Calculated properties

- bismuthinite (bismuth trisulfide) in Pnma, no. 62, two-dimensional structure, thickness 1 layer: LDA hole mass (harmonic mean over directions) 0.610 m_e
- ordered Zr0.5Ti0.5O2 (100) in I-4m2, no. 119, film thickness 5.8 Å: PBE calculated smallest direct gap 2.893 eV; vs measured: bulk Zr0.5Ti0.5O2 (alloy, Pbcn): band gap 3.65 eV (diffuse reflectance at room temperature)
- ordered CdSe0.5Te0.5 in R3m, no. 160: Stillinger-Weber (force field) volume 31 Å³/atom
- ScCu2InO4 in C2/m, no. 12, point defect N_O (site 1 of 2), biaxially strained by -0.75% in the ordered crystal's own (001) plane, 1 out of 16: r2SCAN net spin moment of the cell 1 μB, largest spin moment on one atom 0.178 μB
- rock-salt HfN in Fm-3m, (110) surface, 14.5 Å film: PBE density of states within about 0.2 eV of the Fermi level 0.389 states/eV per atom
- bcc metallic lithium, point defect Li_i (q = 0), 54-atom supercell: TPSS density of states within about 0.4 eV of the Fermi level 0.473 states/eV per atom
- CaGa2P2 (11-20) in P6_3/mmc, no. 194, film thickness 7.7 Å: PBEsol (remark: doubtful: it includes the strain energy of another functional's geometry) surface energy 0.9 J/m2
- boron nitride in P-6m2, no. 187, two-dimensional structure, 4L: non-SCC DFTB+LJ (tight binding) calculated band gap 3.9 eV; vs measured: BN (P-6m2): optical gap 5.83 eV (film, 1 layer, UV-vis absorption)
- marcasite-type osmium diphosphide in Pnnm, no. 58, point defect V_P (q = 0), 24-atom supercell: r2SCAN mean outward shift of the defect site's first shell of neighbours 0.172 Å, largest shift of a host atom 0.315 Å
- MgZnO2 in P3m1, (11-20) surface, 8.2 Å film: PBEsol (remark: doubtful: it includes the strain energy of another functional's geometry) surface energy 1.4 J/m2
- hexagonal close-packed nickel (11-20), film thickness 5.0 Å: PBE spin polarisation near the Fermi level -78.74 %, largest spin moment on one atom 0.756 μB
- ordered In0.6Ga0.2Al0.2Sb in R3m, no. 160, point defect Hf_In (site 2 of 3), 1 of 12 replaced: r2SCAN+rVV10 (remark: doubtful: it includes the strain energy of another functional's geometry) substitution energy 1.1 eV
- Ta5WNb2C6 in Pm: PBEsol density of states within about 0.4 eV of the Fermi level 0.324 states/eV per atom, energy of mixing from Ta3NbC3 and W3NbC3 in the R3m structure 22.23 meV/atom
- SnGe2SeTe2 in P3m1, (11-20) surface, 8.4 Å film: PBEsol (remark: doubtful: it includes the strain energy of another functional's geometry) surface energy 0.4 J/m2
- CaNi2As2 in I4/mmm, no. 139, point defect P_As, 1 of 10 replaced: PBE substitution energy -0.5 eV
- WVS2Te2 in P3m1, no. 156, point defect I_Te (next to 3 V), 1 of 8 replaced: LDA (remark: doubtful: it includes the strain energy of another functional's geometry) substitution energy -0.5 eV